Computed values

Cs3HfTe3I (space group P63); r2SCAN+rVV10; density: 5.07 g/cm^3; energy above the convex hull of competing phases: 20 meV per atom; cohesive energy (E_coh): 3.60 eV/atom
Li2Ge3ON4 (space group P21); r2SCAN+rVV10 with independent particles and HSE06's gap; independent-particle electronic dielectric constant: 4.19; Abbe number (ν_d): 34.7; spread of the absorption onset energy E_onset between polarisations: 0.40 eV; α at λ = 589 nm: 0.00 per μm
BaTeO3 (space group Pna21); r2SCAN; net magnetic moment μ: 0.0 Bohr magnetons per atom
Li2PdPt (space group #58); r2SCAN+rVV10, from the Fermi surface; ⟨ω_p⟩: 6.48 eV
LiAgB2 (space group #160); phonons alone in PBEsol, at 300 K; electron λ_mfp(300 K): 10.3 nm
Li2Mg2Ga5Al (space group #160); r2SCAN, for the best-conducting or the mean polarisation (remark: above a zero of ε1 at 0.87 eV that is too damped to count); energy of the first plasmon for the polarisation of highest conductivity or averaged over polarisations: 13.71 eV
NaTi2N3 (space group #139); r2SCAN; m*_DOS,e: 1.13 m0; smallest principal value of the conduction-band effective mass tensor: 0.25 m0; CB to CB+1 separation ΔE at the CBM k-point: 2.40 eV; hole density-of-states effective mass: 1.24 m0; smallest principal effective mass of holes: 0.55 m0; effective hole mass m_h* along the direction of largest mass: 1.03 m0
Li2SnBi (space group P4/mmm), wavelength: 633, thickness: 10; PBEsol, from the optical spectrum; intraband plasma frequency: 7.46 eV
barium yttrium tantalate (space group #87); Boltzmann equation in r2SCAN; fraction of the phonon thermal conductivity carried by interband tunneling at 300 K (r2SCAN BTE): 21 %; avg. lattice thermal conductivity (LTC) at 300 K with the r2SCAN meta-GGA: 2.1 W/(m K); lattice thermal conductivity anisotropy ratio κ_max/κ_min at 300 K (BTE, r2SCAN): 1.07; smallest principal value of the lattice thermal conductivity tensor at 300 K from the Boltzmann transport equation with r²SCAN: 2.05 W/(m K); average frequency-normalised phonon linewidth at 300 K (Boltzmann transport, r2SCAN): 4.3 %
KAg2VO4 (space group #121); HSE06; calculated E_g^dir: 2.65 eV
Lu3In3GeF22 (space group #148); r2SCAN, of the electrons alone, at long wavelengths; real part of the refractive index: 1.445; birefringence Δn: 0.001
Ge3SeS2 (space group #156); r2SCAN; density: 4.48 g/cm^3; cohesive energy (E_coh): 3.51 eV/atom
CaCuBi (space group #186); r2SCAN; formation energy from the elements: -0.6 eV/atom
MgCrMoO4 (space group #5); HSE06; mean atomic volume: 11 Å³ per atom
LaAuCd (space group #189); r2SCAN; mean atomic volume: 25 Å³ per atom [experiment: volume = 24.74 Å³/atom (diffraction)]
Mg2B2O (space group R-3m); r2SCAN; mean atomic volume: 10 Å³ per atom
NaNi3SnS2 (space group R-3m); r2SCAN (remark: the magnetic order is undecided); net magnetic moment μ: 0.0 Bohr magnetons per atom
In3Te4 (space group #166); PBEsol; room-temperature resistivity: 50 uOhm cm
strontium metavanadate (space group #12); r2SCAN, under hydrostatic pressure; bulk modulus under hydrostatic pressure: 14 GPa
Ir4PtBe7 (space group P4/mmm); PBE; spin polarization P of the electric current (P < 0 for minority spin): 0.0 %; largest minus smallest principal plasma frequency: 4.41 eV
lithium tetrafluoroborate (space group #141); PBEsol; mean atomic volume: 10 Å³ per atom [experiment: LiBF4 (P3121): volume = 12.67 Å³/atom (200 K, diffraction)]
ScAuSi (space group F-43m); r2SCAN; formation energy from the elements: -0.7 eV/atom
CdThSe3 (space group Cmcm); r2SCAN+rVV10; formation energy from the elements: -1.5 eV/atom
ScTeBr (space group #11); HSE06; calculated E_g: 1.5 eV